compound; symmetry; case; functional; remark; result; experiment
Mg3Hf2TiIr3Ga3; Imm2; biaxially strained by +3.6% in the (001) plane, cell otherwise fixed; DFT-r2SCAN; doubtful; "mean electronic dielectric constant ε_∞ 19.63; n_∞ (orientational average) 4.430"; -
NiO; R-3m; -; DFT-PBEsol; -; average volume per atom 8.7 Å3/atom; NiO (Fm-3m): volume = 9.11 Å³/atom (diffraction)
AgAlS2; P-4m2; -; DFT-r2SCAN; -; heat of formation -0.89 eV/atom; -
Hg2Zn2Se3Te; Cm; biaxially strained by +2.4% in the (001) plane, cell otherwise fixed; DFT-PBEsol; without LO-TO splitting; ω_max(Γ) 193 cm^-1; -
CrNi2; Immm; on the lattice of MoNi2; DFT (LDA); -; "DOS near E_F (about ±0.2 eV) 1.100 states/eV per atom; avg. Fermi velocity v_F 2.457 10⁵ m/s"; -
Sb2O2Se; I4/mmm; -; DFT-PBEsol; -; average volume per atom 16.5 Å3/atom; -
Ga2AlBN4; R3m; -; r²SCAN0+SOC; -; calculated minimum vertical band gap 5.391 eV; -
HfZr3C; Pm-3m; -; PET-OMAD-S (machine-learned potential); -; "Hill shear modulus 57.42 GPa; VRH-averaged elastic modulus E 149.3 GPa; single-crystal elastic constant C11 211.7 GPa; single-crystal elastic constant C12 81.24 GPa; single-crystal elastic constant C44 52.73 GPa; Voigt-Reuss-Hill Poisson ratio ν_VRH 0.300"; -